* Cu3Au2 (space group C2/m, no. 12): r2SCAN formation energy per atom -0.03 eV atom⁻¹
* Ba2Ca2Rh (space group C2/m, no. 12): r2SCAN+rVV10 (remark: metallic, and in good metals electrons carry most of the heat) bulk/shear modulus ratio 1.85, speed of sound (longitudinal) 2.63 km s⁻¹, transverse wave speed cT 1.48 km s⁻¹, mean acoustic wave velocity 1.64 km s⁻¹, Debye temperature θD 141 K, lower limit of lattice thermal conductivity 0.26 W/(m·K)
* CsMoO(P2O7) (space group P2_1/c, no. 14): r2SCAN+U mean atomic volume 15.4 Å³/atom; vs observed: volume 15.10 Å³/atom (diffraction)
* CePaSe2 (space group R-3m, no. 166): r2SCAN local magnetic moment on Ce -1.05 μ_B, local magnetic moment on Pa 1.12 μ_B
* Nb2Rh2GaSb (space group I-42d, no. 122): r2SCAN energy offset between the first and second valence bands 0.00 eV
* Nb3Ir2Pd (space group P4/mmm, no. 123): r2SCAN modulus of rigidity (G) 99.0 GPa, modulus of elasticity in tension 262 GPa, Poisson ratio (ν) 0.32, mass density 13.3 g/cm³, bulk modulus B 244 GPa, universal anisotropy 1.3
* NH4Cu(HSeO3)2Cl (space group Pnma, no. 62): r2SCAN+U Bader volume averaged over N sites 15.7 Å3, Bader volume averaged over H sites 2.3 Å3, Bader volume averaged over Cu sites 10.5 Å3, Bader volume averaged over Se sites 16.0 Å3, Bader volume averaged over Cl sites 33.6 Å3, Bader volume averaged over O sites 15.1 Å3
* SrSn4Se6 (space group P1, no. 1): r2SCAN+SOC VB spin splitting 15 meV, valence-band spin-splitting coefficient α 0.23 eV Å, spin splitting of the conduction band 8 meV, conduction band spin splitting parameter αc 0.14 eV Å
* TaAu3 (space group P4/mmm, no. 123): r2SCAN Bader volume averaged over Ta sites 14.2 Å3, Bader volume averaged over Au sites 18.5 Å3
* PrAsSe (space group P4/nmm, no. 129): r2SCAN real relative permittivity (n² − k²) at 633 nm -0.03, absorptive part ε2 of the complex permittivity for 633 nm light 3.8
* ZrTi3N4 (space group Cmmm, no. 65): r2SCAN zirconium 4d occupation number per atom 2.4, normalized first moment of the occupied Zr 4d projected density of states about EF -4.75 eV, titanium 3d occupation number per atom 2.5, normalized first moment of the occupied Ti 3d projected density of states about EF -3.85 eV, nitrogen 2p occupation number per atom 4.2, normalized first moment of the occupied N 2p projected density of states about EF -5.42 eV
* La2Ir4GeP3 (space group P-4m2, no. 115): r2SCAN real relative permittivity (n² − k²) at 633 nm 3.8, absorptive part ε2 of the complex permittivity for 633 nm light 14